KNaAl2O(AsO4)2 (Pnma): calculated and measured properties

Volume: experiment: 12.90 Å³/atom (diffraction) | calculated: r²SCAN 12.86 Å³/atom